DFT results

Experiment gives unstrained MgGeO3 (ilmenite, R-3) a density of 4.97 g/cm³. Calculations on MgGeO3 in P21/m (-1.5% uniaxial strain along [010]) with HSE06+D3 yield a lattice parameter along the a axis of 5.532 Å, a lattice constant b of 2.930 Å, a cell length c of 7.473 Å, a D_calc of 4.008 g/cm3, a mean NN distance of 1.781 Å and a d_min(Ge–first shell) of 1.715 Å. When GdNbO4 (C2/c) is measured, the optical gap is 4.93 eV (from a fit that allows for excitons, at an unstated temperature, by diffuse reflectance, on a powder). Calculations on scheelite GdNbO4 (biaxial ε_∥ = +2.4%, (001) plane) with v2-sregTM yield a calculated electronic band gap of 3.8 eV. With r2SCAN, we obtain for CaPb2Te3 (calcium lead telluride) in C2/c a relative energy E_rel (reference: Immm ordering) of 0.008 meV atom⁻¹. With r2SCAN, we obtain for Ti2Ge3 in C2/m a formation energy per atom of -0.4 eV atom⁻¹.